Na3As-type sodium antimonide (biaxial ε∥ = -0.75%, (0001) plane) was studied in DFT-PBEsol, where its V/N equals 28.3 A^3/atom. In the lab, unstrained Na3Sb (P63/mmc) shows a volume of 29.48 Å³/atom (diffraction).